Computed values

Within DFT (r2SCAN), berthierite (FeSb2S4) (at 4 GPa) is found to have an atomic volume of 18.9 Å³/atom. When FeSb2S4 (Pnma) at ambient pressure is measured, the volume is 21.77 Å³/atom (diffraction).
TbTe in I4/mmm was studied in DFT-PBE (remark: not the ground state), where its atomic volume equals 30.9 Å³/atom. Experiment gives TbTe (Fm-3m) a volume of 28.40 Å³/atom (diffraction).
ordered Cd0.5Zn0.5S in No. 115 was studied in DFT-PBEsol, where its atomic volume equals 21.9 Å³/atom.
TiV3O8 in P2/m (at 15 GPa) was studied in DFT (r2SCAN), where its atomic volume equals 9.4 Å³/atom.
InBN2 in P3m1 was studied in DFT-PBEsol, where its atomic volume equals 10.3 Å³/atom.
VTaO4 in No. 109 (+1% biaxial strain in the (001) plane) was studied in PET-OMat-S (machine-learned potential), where its atomic volume equals 11.7 Å³/atom.
Within PET-OMAD-S (machine-learned potential), TaMo3N4 in No. 10 (+0.75% uniaxial strain along [001]) is found to have an atomic volume of 10.0 Å³/atom.
Pt6TiSi2 in No. 174 (-2% biaxial strain in the (0001) plane) was studied in PET-OMat-S (machine-learned potential), where its atomic volume equals 15.1 Å³/atom.